- PbCuH<sub>4</sub> (P4/mmm, tetragonal): MACE-MPA-0 (machine-learned potential) (remark: doubtful: it relaxed to a cell whose proportions differ from the given one's by over 8%; without LO-TO splitting) ω<sub>max</sub>(Γ) 1948 cm-1
- ordered W<sub>0.5</sub>Mo<sub>0.5</sub>SSe (P-6m2, hexagonal), -1% uniaxial strain along [1-100]: PET-OMat-S+D3(BJ) (machine-learned potential) E<sub>strain</sub> 1.119 meV/atom, σ<sub>uniaxial</sub> (tensile > 0) -1.940 GPa
- Si<sub>7</sub>C<sub>3</sub>Ge<sub>4</sub> (R3m, rhombohedral), -1% biaxial strain in the (0001) plane: LDA average DOS within approximately ±0.4 eV of the Fermi level 0.148 states/eV per atom
- TaNi2 (I4/mmm): PBE (remark: without LO-TO splitting) ω<sub>max</sub>(Γ) 249 cm-1
- In<sub>2</sub>AlN<sub>3</sub> (P6<sub>3</sub>mc, hexagonal): SevenNet-0 (machine-learned potential) shear modulus (VRH average) 60.40 GPa, E<sub>VRH</sub> 158.7 GPa, c<sub>11</sub> 227.2 GPa, c<sub>12</sub> 104.9 GPa, c<sub>13</sub> 86.40 GPa, c<sub>33</sub> 268.2 GPa
- CoPd (P3m1, trigonal), +1.2% uniaxial strain along [0001]: PBE theoretical band gap 0.00 eV; vs measured: unstrained Pd0.5Co0.5 (alloy): band gap 0 eV (metallic, no gap)
- ordered W<sub>0.25</sub>Mo<sub>0.75</sub>S<sub>1.25</sub>Se<sub>0.75</sub> (Cm, monoclinic), +2.4% biaxial strain in the (100) plane: MACE-MPA-0+D3(BJ) (machine-learned potential) E<sub>strain</sub> 17.60 meV/atom, mean in-plane stress σ<sub>∥</sub> (positive = tensile) 5.951 GPa
- MgZn<sub>2</sub>O<sub>3</sub> (Cmc2<sub>1</sub>, orthorhombic): PBEsol+D3(BJ) theoretical lowest direct band-gap energy E<sub>dir</sub> 1.438 eV; vs measured: MgZn2O3 (alloy, P63mc): band gap 3.99 eV (film, optical transmission)
- AuAgO (F-43m): PBE E<sub>form</sub> 0.45 eV per atom
- ordered MgSe<sub>0.75</sub>Te<sub>0.25</sub> (P3m1, trigonal): SevenNet-0 (machine-learned potential) (remark: without LO-TO splitting) ω<sub>max</sub>(Γ) 288 cm-1
- hcp Mg (P63/mmc): PBE (remark: doubtful) average Fermi velocity 9.250 10⁵ m/s
- Ti3N2O3 (Cm), +0.5% biaxial strain in the (010) plane: r²SCAN a 9.754 Å, unit-cell parameter b 3.815 Å, c-axis length 9.894 Å, mass per unit volume 3.962 g/cm^3, mean distance to the closest neighbouring atom 1.939 Å, shortest N nearest-neighbour distance 1.970 Å